Crystal; Space group; System; observed; Functional; Remark; Result
LuNbO4; Cmc21; -; -; DFT-r2SCAN; -; E_f -3.3 eV atom⁻¹
AuRhIr2Ba2B4; No. 21; -; -; PET-OMat-S (machine-learned potential); -; bulk modulus B 93 GPa
LaLiSTe; R-3m; -; -; DFT-r2SCAN; -; theoretical minimum direct band gap 2.791 eV
FrKCl2; R-3m; -; -; DFT-r2SCAN; -; "a-axis length 4.700 Å; lattice parameter c 23.75 Å; density ρ 3.650 g/cm3; average nearest-neighbor distance ⟨dNN⟩ 3.286 Å; average distance d_avg from Cl to the 6 nearest atoms 3.366 Å"
ordered Mg0.5Cd0.25Zn0.25Se0.5S0.5; No. 8; -; -; DFT-r2SCAN; doubtful; hole eff. mass (directional harmonic avg.) 0.632 m_0
Ag2Pt; No. 63; -; -; DFT (LDA); doubtful: it includes the strain energy of another functional's geometry; E_f 0.1 eV atom⁻¹
ordered LaOCl0.5I0.5; No. 99; -; -; HISS+SOC; -; theoretical energy gap 5.0 eV
ordered In0.75Al0.25P; No. 115; -; In0.75Al0.25P (alloy, P63mc): band gap 2.05 eV (nanostructure, 300 K, cathodoluminescence); B1WC; -; theoretical minimum direct band gap 1.852 eV
Sn8Cu2AuIn; No. 139; -; -; r²SCAN+rVV10; -; mean atomic volume 25 Å^3/atom
HfTa2Zr3N6; P-6m2; -; -; DFT-r2SCAN; -; average DOS within approximately ±0.4 eV of the Fermi level 0.352 states/eV per atom
SrCdSn2O6; R3; -; -; DFT-PBEsol; -; "second-order elastic constant C13 95.50 GPa; second-order elastic constant C33 197.3 GPa; second-order elastic constant C44 66.34 GPa; Hill-averaged Poisson ratio 0.299; speed of sound (longitudinal, polycrystalline) 5.960 km/s; transverse elastic wave velocity in the polycrystal 3.191 km/s"
ScK3Cl6; No. 148; [0001] axis strained uniaxially by +0.8%; -; MACE-MPA-0 (machine-learned potential); -; lowest zone-centre optic mode frequency (negative when imaginary) 44.69 cm-1
ordered Bi2AsTe0.5Se1.5; No. 8; -; -; MS2; doubtful: it includes the strain energy of another functional's geometry; E_f -0.2 eV atom⁻¹
MgHf2Au3; P4/mmm; at 7.5 GPa; -; DFT-PBEsol; -; theoretical energy gap 0.0 eV
NbTlNa2O4; No. 121; biaxially strained by -2% in the (001) plane; -; GAM; -; theoretical energy gap 3.3 eV
Ac2LaNa3Te6; No. 12; -; -; PET-OMat-S (machine-learned potential); -; mean atomic volume 37 Å^3/atom